DFT results

crystal	space group	case	measured	functional	volume [Å³/atom]
BrHORb2	P2_1/m	uniaxially strained by +0.5% along [001]	-	DFT-PBEsol	25.6
HgS3SeZn3	Amm2	-	-	r2SCAN0	21.7
C40 Si2V	-	uniaxially strained by -2.4% along [11-20]	unstrained Si2V (P6422): volume 12.82 Å³/atom (diffraction)	DFT-r2SCAN	12.3
Na2O4Te	I4/mmm	-	Na2O4Te (Pbcn): volume 13.22 Å³/atom (diffraction)	DFT-HSE06	12.9